DFT results

With PET-OMat-S (machine-learned potential), we obtain for As(In)^× in ordered In0.25Ga0.75As (space group No. 25) (32-atom simulation cell, with respect to the elemental phases) a formation enthalpy of 1.5 eV. With DFT-PBEsol, we obtain for MgPdF6 (space group No. 148) an atomic volume of 12 Å3/atom. Measurements on it find a volume of 12.06 Å³/atom (diffraction). With DFT-HSE06, we obtain for Si(P) (site 5 of 7) in ordered In0.875Ga0.125P0.875As0.125 (space group No. 6) (substitution level 1/14) a calculated largest E_g near the Fermi energy of 0.854 eV and a calculated gap between the highest occupied and lowest unoccupied levels of 0.000 eV. With DFT-r2SCAN, we obtain for Bi(Ge) (site 2 of 6) in Ge6Si5C (space group No. 6) (substitution level 1/12) a DOS within ~0.4 eV of E_F of 0.123 states/eV per atom. With DFT-HSE06, we obtain for the (110) facet of Ni3Cu (space group No. 123) (film thickness 3.5 Å) (remark: doubtful: the run may have ended in a false, metastable or unconverged electronic or spin state) a WF of 4.7 eV. With DFT-PBEsol, we obtain for V(Rh)^× in LaRhAsO (space group No. 129) (periodic cell with 32 atoms) a DOS within ~0.4 eV of E_F of 0.381 states/eV per atom. With r2SCAN+D3(BJ), we obtain for Sn substituting for Te in hexagonal GaTe (space group P63/mmc) (1 in 16) a substitution energy of 2.1 eV. Calculations on Pt(Au) in TiAu2Al (space group No. 225) (substitution level 1/16) with DFT-HSE06 yield a DOS within ~0.4 eV of E_F of 0.338 states/eV per atom. Calculations on Ti3Pd4 (space group No. 139) with PET-OMAD-S (machine-learned potential) (remark: doubtful: the cell is unstable against strain in DFT) yield a Hill shear modulus of 50.07 GPa, a Hill Young's modulus E_H of 135.8 GPa, a second-order elastic constant C11 of 186.2 GPa, a second-order elastic constant C12 of 161.1 GPa, a second-order elastic constant C13 of 126.6 GPa and a second-order elastic constant C33 of 216.6 GPa. Calculations on Fe4PtNi3 (space group No. 160) with PET-OMat-S (machine-learned potential) yield a Hill shear modulus of 66.59 GPa, a Hill Young's modulus E_H of 179.3 GPa, a second-order elastic constant C11 of 337.0 GPa, a second-order elastic constant C12 of 144.2 GPa, a second-order elastic constant C13 of 108.3 GPa and a second-order elastic constant C33 of 355.8 GPa. Calculations on VSbRh6 (space group P4/mmm) with OFR2 (remark: doubtful: it includes the strain energy of another functional's geometry) yield an alloy formation enthalpy from the Pm-3m parent compounds VRh3 and SbRh3 of 3.060 meV per atom. Calculations on the (101) facet of HfTa4Si3 (space group No. 140) (film thickness 6.8 Å) with optB88-vdW (remark: doubtful: it includes the strain energy of another functional's geometry) yield a surface energy of 2.2 J m⁻². Calculations on the (101) facet of TaCo8 (space group No. 139) (film thickness 9.6 Å) with DFT-r2SCAN yield an average nearest-neighbour interatomic distance of 2.397 Å, a distance between the top and bottom atomic planes of the slab of 8.361 Å and a shortest interatomic distance d_min of 2.338 Å. Calculations on V(Fe)^× in K2FeO6I (space group No. 225) (40-atom simulation cell, with respect to the elemental phases) with r2SCAN-L (remark: not the ground state; doubtful: it includes the strain energy of another functional's geometry) yield a formation enthalpy of 5.6 eV. With r2SCAN+D3(BJ), we obtain for Y2SiS (space group No. 141) an atomic volume of 23 Å3/atom. With DFT-r2SCAN, we obtain for the (010) surface of MgCdZnTe3 (space group Imm2) (4.5 Å film) an ionization potential of 5.8 eV. With PET-OMAD-S (machine-learned potential), we obtain for Sn(Mg) in SrMgAu2Ga2 (space group No. 164) (substitution level 1/9) a substitution energy of 1.1 eV. Calculations on BaPbTi2O6 (space group No. 38) with DFT-HSE06 yield a calculated largest E_g near the Fermi energy of 3.472 eV and a calculated gap between the highest occupied and lowest unoccupied levels of 3.472 eV. With DFT-r2SCAN, we obtain for Vac(Mg)^× in Mg2VRh5B2 (space group No. 127) (40-atom simulation cell, with respect to the elemental phases) a formation enthalpy of 2.9 eV. With r2SCAN-L, we obtain for Ag4Sc4CdIn3Al4 (space group No. 71) (remark: doubtful: it includes the strain energy of another functional's geometry) an alloy formation enthalpy from the Pmmm parent compounds AgScInAl and AgScCdAl of 0.529 meV per atom. Calculations on the (110) facet of WIr2In (space group No. 123) (film thickness 16.1 Å) with DFT-HSE06 yield a WF of 4.6 eV. With GAM, we obtain for Ba2GeBi2 (space group No. 12) a ΔH_f of -0.4 eV per atom. With rSCAN, we obtain for ordered Ag2Al0.5Ga0.5BS4 (space group No. 5) (remark: doubtful: it includes the strain energy of another functional's geometry) an alloy formation enthalpy from the I-4 parent compounds Ag2GaBS4 and Ag2AlBS4 of -0.003 meV per atom. Calculations on SrMg6Al2 (space group No. 123) with MS-B86bl yield a DOS within ~0.4 eV of E_F of 0.401 states/eV per atom. With DFT-PBEsol, we obtain for the (100) facet of Zr2AuAg (space group No. 139) (film thickness 4.2 Å) a WF of 3.8 eV. With DFT-PBEsol, we obtain for V(Sr)^× in BaSr2ZnF8 (space group No. 10) (periodic cell with 36 atoms) a calculated largest E_g near the Fermi energy of 5.555 eV and a calculated gap between the highest occupied and lowest unoccupied levels of 0.000 eV. Calculations on the (110) facet of V5Mo4Rh (space group No. 123) (film thickness 4.3 Å) with MACE-MPA-0 (machine-learned potential) yield a surface energy of 2.4 J m⁻². With DFT-PBEsol, we obtain for Ga3N2As (space group No. 156) a DOS within ~0.4 eV of E_F of 0.140 states/eV per atom. Calculations on Co3RhAs4S4 (space group No. 146) with DFT-HSE06 yield a ΔH_f of -0.6 eV per atom. Calculations on FeCu4SeS3 (space group No. 8) with PBEsol+DMFT yield a largest paramagnetic-state d-shell local moment at long times of 2.823 Bohr magnetons and a largest instantaneous d-shell moment m_inst of 3.020 Bohr magnetons. Calculations on La(Sr) in Sr2PdIn2Sn4 (space group No. 139) (substitution level 1/8) with HISS yield a DOS within ~0.4 eV of E_F of 0.405 states/eV per atom. Calculations on the (100) facet of ordered Cd0.2Hg0.4Zn0.4Te (space group No. 5) (film thickness 20.0 Å) with r2SCAN+D4 yield a surface energy of 0.5 J m⁻².